Simulation summary

Task: estimate the HSE06@PBE result for chalcopyrite magnesium silicon nitride.
Answer: theoretical band gap E_g 4.76 eV
Experimentally, MgSiN2 (wurtzite-type superstructure, orthorhombic, Pna21) has a band gap of 5.6 eV (powder, X-ray absorption and emission spectroscopy).

Q: What does PBE+D3(BJ) give for NbS8W3 (space group Pmm2) (+0.5% biaxial strain parallel to (010))?
A: The theoretical band gap E_g is 0.00 eV.

Task: estimate the LDA (VWN) result for a freestanding sheet of MnBr2 (manganese dibromide) (in-plane ε_xx = ε_yy = +1.5%).
Answer: theoretical band gap E_g 1.37 eV

Q: What does HSE06@PBE give for BaCl2 (space group Pnma) (-1.2% biaxial strain in the (001) plane)?
A: The theoretical band gap E_g is 6.23 eV.

Task: estimate the GGA-PBE result for AgOSSc (space group P3m1) (lattice fixed to that of AgInOS).
Answer: theoretical band gap E_g 0.00 eV

Task: estimate the HSE06@PBE result for F3LiNa2 (space group P-3m1) (+1% biaxial strain parallel to (0001)).
Answer: theoretical band gap E_g 8.66 eV

Q: What does GGA-PBEsol give for Ba2BiO6Ta (space group P4/mmm) (pressurized to 7.5 GPa)?
A: The theoretical band gap E_g is 0.00 eV.
Experiment gives Ba2BiO6Ta (R-3) a band gap of 3.2 eV (film, 40 nm, optical absorption).

Task: estimate the PBE0 result for Ca2NbO6Sc (space group P4/mmm).
Answer: theoretical band gap E_g 3.27 eV